DFT results

Task: estimate the DFT (r2SCAN) result for chalcopyrite BeSiAs₂.
Answer: formation energy -0.29 eV/atom

Task: estimate the DFT-PBEsol result for D03 Fe3Ga (Fm-3m).
Answer: largest atomic moment 2.39 μB, magnetisation 1.51 T, size of the spin polarisation at Fermi level 43 % and lead of parallel spins over the best other order 46 meV per magnetic atom
Experiment gives it an ordered moment of 2.18 μB (for Fe, 298 K, site D).

Q: What does DFT (r2SCAN) give for ErFe₂Co₃ (#191) (remark: 4f moments left out)?
A: The magnetic moment is 1.61 μB/atom.

Task: estimate the PBE0 result for Ba₂CuF₆ (#64) (remark: the magnetic order is undecided).
Answer: largest atomic moment 0.81 μB, magnetisation 0.08 T and lead of parallel spins over the best other order 0.0 meV per magnetic atom

Task: estimate the DFT (r2SCAN) result for Ti₂VPt₅ (#123).
Answer: formation energy -0.77 eV/atom

Task: estimate the diffusion Monte Carlo on cohesion (with LDA's fixed nodes, against r2SCAN+rVV10) result for Ba2MgP2 (Cmc21).
Answer: correction by diffusion Monte Carlo to the cohesive energy -0.32 eV per atom

Q: What does DFT (r2SCAN) give for NaGaSn₂N₄ (#121)?
A: The formation energy is -0.12 eV/atom.

Task: estimate the DFT (r2SCAN) result for LiF (Fm-3m).
Answer: formation energy -3.17 eV/atom
Experiment gives it a formation enthalpy of -616 kJ/mol (298 K).

Task: estimate the hybrid DFT (HSE06) result for BaNi₄O₈ (#166).
Answer: calculated band gap 1.65 eV

Q: What does DFT (r2SCAN) give for TiCu2P (I41/amd)?
A: The bulk modulus is 168 GPa.

Q: What does DFT (r2SCAN) give for the (201) surface of Fe5Ir7 (Cmmm)?
A: The work function is 5.22 eV.

Q: What does r2SCAN+rVV10 give for ZnSnAsP (#24)?
A: The bulk modulus is 70 GPa.

Task: estimate the DFT (r2SCAN) result for YBi(BO3)2 (R-3).
Answer: shear modulus 53 GPa and Young's modulus 140 GPa

Q: What does AFQMC on cohesion (with the RPA's size correction) give for Li₃Ca₂SbO₆ (#12)?
A: The cohesive energy by AFQMC is 4.756 eV per atom and the share of the cohesive energy that comes from correlation is 38 %.

Q: What does hybrid DFT (HSE06) give for CsPO₂F₂ (caesium difluorophosphate) (#62)?
A: The calculated least direct gap is 7.28 eV.

Task: estimate the DFT (r2SCAN) result for Pd₂HfGa (#225).
Answer: magnetic moment 0.00 μB/atom

Q: What does DFT (r2SCAN) give for Cs₂SO₄ (caesium sulphate) (#62)?
A: The bulk modulus is 27 GPa.
Measurements on it find a bulk modulus of 28.4 GPa.

Q: What does hybrid DFT (HSE06) give for ordered AgIn₀.₅Ga₀.₅Te₂ (#82)?
A: The calculated least direct gap is 1.08 eV.
Measurements on AgIn0.5Ga0.5Te2 (alloy, I-42d) find a band gap of 1.12 eV (film, 295 K, optical absorption edge).

Q: What does r2SCANh give for ordered In₂Se₀.₅S₂.₅ (#59)?
A: The formation energy is -0.71 eV/atom.

Task: estimate the hybrid DFT (HSE06) result for LiV₃O₆ (#146).
Answer: calculated least direct gap 1.32 eV

Q: What does DFT (r2SCAN) give for Zr₃C₂Bi (#194)?
A: The formation energy is -0.86 eV/atom.

Task: estimate the r2SCAN+DMFT at 600 K with a fixed double counting, paramagnetic result for LaNiAl6 (P4/mmm).
Answer: paramagnet's gap by DMFT 0.0 eV, mass enhancement by DMFT 1.01 and paramagnet's largest lasting local moment along one axis by DMFT 0.00 μB

Q: What does the RPA on the volume (on r2SCAN's orbitals) give for LiPdH₃ (#221)?
A: The volume by the RPA is 8.39 Å³ per atom.

Q: What does DFT (r2SCAN) give for beta-tantalum heminitride?
A: The volume is 13.3 Å³/atom.